{"compound": "S2Se2SnZr", "space_group": "Pm, #6", "system": "2D sheet, 2 layers thick", "method": "PBE+D3(BJ)", "remark": "doubtful", "WF [eV]": 5.9}
{"compound": "O2Zr(100)", "space_group": "P4_2/nmc, #137", "system": "9.1 Å thick film", "method": "DFT (LDA)", "remark": "doubtful: it includes the strain energy of another functional's geometry", "surface energy per unit area [J m-2]": 1.7, "experiment": "O2Zr (tetragonal, P42/nmc): mean surface energy = 0.9 J/m² (nanostructure, surface enthalpy, nanocrystalline samples, area from XRD crystallite size, oxide melt solution calorimetry)"}
{"compound": "Sb4SeTe5", "space_group": "P2/m, #10", "system": "2D sheet, number of layers: 1", "method": "r2SCAN+D3(BJ)", "E_vac − E_VBM [eV]": 5.0}
{"compound": "fcc Ni(110)", "system": "11.2 Å thick film", "method": "DFT-PBE", "magnetic moment per atom [μB/atom]": 0.7}
{"compound": "CHf2N(11-20)", "space_group": "R-3m, #166", "system": "4.8 Å thick film", "method": "DFT-r2SCAN", "density of electronic states g(E) within roughly 0.2 eV on either side of the Fermi level [states/eV per atom]": 0.394}
{"compound": "AsTi", "space_group": "P6_3/mmc, #194", "system": "Hf_Ti center, on 1 of 16 sublattice sites", "method": "DFT-PBE", "substitution energy [eV]": -0.1}
{"compound": "InAl4P3As2", "space_group": "R3m", "system": "(11-20) surface, 8.0 Å film", "method": "PBE+D3(BJ)", "E_vac − E_VBM [eV]": 5.3}
{"compound": "Pd(110)", "space_group": "Fm-3m, #225", "system": "4.2 Å thick film", "method": "DFT-PBE", "WF [eV]": 4.6, "experiment": "work function = 5.2 eV ((110) face)"}
{"compound": "CGeSi2", "space_group": "P3m1, #156", "system": "neutral Ge_Si center (4-fold site), cell size N_atoms = 36", "method": "DFT-r2SCAN", "density of electronic states g(E) within roughly 0.4 eV on either side of the Fermi level [states/eV per atom]": 0.161}
{"compound": "O2Si(110)", "space_group": "I-4, #82", "system": "6.3 Å thick film", "method": "DFT-PBEsol", "E_vac − E_VBM [eV]": 8.2, "experiment": "O2Si (amorphous): ionisation energy = 9.4 eV"}
{"compound": "As5Ga6Sb", "space_group": "R3, #146", "method": "GFN1-xTB (tight binding)", "C44 [GPa]": 22.55, "isotropic Poisson ratio (VRH)": 0.287, "theoretical Vickers hardness (H_v, empirical model) [GPa]": 4.183}
{"compound": "CaSO4", "space_group": "F-43m", "system": "neutral O vacancy, 24-atom cell, from the pure elements", "method": "DFT (LDA)", "remark": "doubtful: it includes the strain energy of another functional's geometry", "ΔE_f [eV]": 3.6}
{"compound": "BaCaO6Zr2", "space_group": "P4/mmm, #123", "method": "DFT-PBEsol", "volume per atom [A^3/atom]": 14}
{"compound": "AsBiBrNa", "space_group": "R3m, #160", "system": "2D sheet, 2 layers thick", "method": "DFT (LDA)", "remark": "doubtful", "WF [eV]": 3.7}
{"compound": "Cl3I3La2", "space_group": "Amm2, #38", "system": "neutral La_i center, cell size N_atoms = 24", "method": "DFT (LDA)", "net spin magnetisation per cell [Bohr magnetons]": 1, "maximum site-projected spin moment [Bohr magnetons]": 0.144}
{"compound": "h-MgO", "space_group": "P63/mmc", "system": "neutral Mg interstitial, 32-atom cell, O-rich", "method": "PBEsol+D3(BJ)", "remark": "doubtful: it includes the strain energy of another functional's geometry", "ΔE_f [eV]": 10.6}
{"compound": "CMoW(100)", "space_group": "I-4m2, #119", "system": "4.3 Å thick film", "method": "DFT-PBE", "surface energy per unit area [J m-2]": 2.2}
{"compound": "AgCuPdSn", "space_group": "Pmn21", "system": "(100) surface, 4.5 Å film", "method": "MS2", "WF [eV]": 4.5}
{"compound": "demicheleite-(Br) (BiBrS)", "method": "PBE+D4", "calculated electronic band gap [eV]": 1.9, "experiment": "band gap = 1.95 eV (experimental value quoted from Springer Materials)"}
{"compound": "NiAs-type PtSn(11-20)", "space_group": "P6_3/mmc, #194", "system": "4.1 Å thick film", "method": "DFT-PBEsol", "surface energy per unit area [J m-2]": 1.1}
{"compound": "Se3TeW2", "space_group": "P3m1, #156", "system": "P_Te center, on 1 of 4 sublattice sites", "method": "PBE+D3(BJ)", "remark": "doubtful: the moment doesn't fit the electron count, so bands are partly filled on this k-mesh", "net spin magnetisation per cell [Bohr magnetons]": 0.685, "maximum site-projected spin moment [Bohr magnetons]": 0.076}
{"compound": "AuSe2Tl(100)", "space_group": "I-4m2, #119", "system": "3.7 Å thick film", "method": "r2SCAN+rVV10", "WF [eV]": 5.6}
{"compound": "Hf4Zr2C5N", "space_group": "Pm", "method": "DFT-PBEsol", "ΔE_f [eV/atom]": -1.2}
{"compound": "Al2InSb3", "space_group": "P3m1, #156", "method": "PET-MAD-S 1.6 (machine-learned potential)", "ΔE_f [eV/atom]": -0.2}